Simulation summary

Formula  Space group  System  Functional  Result  measured
honeycomb sodium iridate  -  uniaxial strain ε = -2.4% along [010]  PBEsol  a-axis length 5.509 Å; lattice constant b 9.210 Å; unit-cell edge length c 5.576 Å; density 7.109 g cm⁻³; average nearest-neighbour interatomic distance 2.107 Å; shortest Ir nearest-neighbour distance 2.022 Å  Na2IrO3 (C2/m): a = 5.43, b = 9.4, c = 5.61 Å (single crystal, single-crystal XRD, on the paper's own axes)
α-Si3N4  P31c  -  PBEsol  a-axis length 7.795 Å; unit-cell edge length c 5.650 Å; density 3.134 g cm⁻³; average nearest-neighbour interatomic distance 1.737 Å; closest interatomic contact involving silicon 1.731 Å  a = 7.8 Å (α, hexagonal), density = 3.2 g/cm³ (α, ceramic, hot pressed)
Sn2Ag3Ni3  #99  P = 4 GPa  PBEsol  a-axis length 3.979 Å; unit-cell edge length c 7.479 Å; density 10.34 g cm⁻³; average nearest-neighbour interatomic distance 2.627 Å; shortest Ni nearest-neighbour distance 2.529 Å; longest Ni–neighbour distance in the first coordination sphere 3.202 Å  -
FeCuF3  #14  -  PBE+U  a-axis length 5.381 Å; lattice constant b 5.972 Å; unit-cell edge length c 9.656 Å; angle β between the conventional lattice vectors a and c 122.2 degrees  -
CsKCoF5  Cmcm  -  PBE+U  a-axis length 6.106 Å; lattice constant b 15.06 Å; unit-cell edge length c 6.924 Å  -
Ga6PAs5  #8  (001) in-plane biaxial strain of -0.75%  PBE  a-axis length 6.934 Å; lattice constant b 12.01 Å; unit-cell edge length c 7.001 Å; density 4.970 g cm⁻³; average nearest-neighbour interatomic distance 2.436 Å; shortest Ga nearest-neighbour distance 2.392 Å  -
Ti3Ag2La2O10  #139  P = 2.5 GPa  LDA  a-axis length 3.783 Å; unit-cell edge length c 27.58 Å; density 6.707 g cm⁻³; average nearest-neighbour interatomic distance 1.970 Å; shortest O nearest-neighbour distance 1.731 Å; longest O–neighbour distance in the first coordination sphere 1.944 Å  Ti3Ag2La2O10 (I4/mmm) at ambient pressure: a = 3.825, c = 28.884 Å (diffraction)
Cd7S5Se2  #160  -  PBEsol  a-axis length 4.174 Å; unit-cell edge length c 71.66 Å; density 5.091 g cm⁻³; average nearest-neighbour interatomic distance 2.545 Å  -
rocksalt lanthanum monosulfide  #225  P = 1.5 GPa  PBEsol  a-axis length 5.773 Å; density 5.904 g cm⁻³; average nearest-neighbour interatomic distance 2.886 Å; shortest La nearest-neighbour distance 2.886 Å; longest La–neighbour distance in the first coordination sphere 2.886 Å; volume change -1.599 %  LaS (Fm-3m) at ambient pressure: a = 5.854 Å, density = 5.75 g/cm³ (293 K)
SiGe  Cm  +1% biaxial strain in the (001) plane  PBE  a-axis length 17.46 Å; lattice constant b 4.011 Å; unit-cell edge length c 7.907 Å; density 3.725 g cm⁻³; average nearest-neighbour interatomic distance 2.418 Å; shortest Si nearest-neighbour distance 2.385 Å  -
Sn2CdMgO6  #146  P = 8 GPa  PBE  a-axis length 5.386 Å; unit-cell edge length c 14.21 Å; density 6.559 g cm⁻³; average nearest-neighbour interatomic distance 2.063 Å; shortest Cd nearest-neighbour distance 2.191 Å; longest Cd–neighbour distance in the first coordination sphere 2.480 Å  -
NiCoMn  #156  (0001) in-plane biaxial strain of -1.5%  PBEsol  a-axis length 2.394 Å; unit-cell edge length c 6.018 Å; density 9.595 g cm⁻³; average nearest-neighbour interatomic distance 2.376 Å; shortest Co nearest-neighbour distance 2.367 Å; longest Co–neighbour distance in the first coordination sphere 2.480 Å  -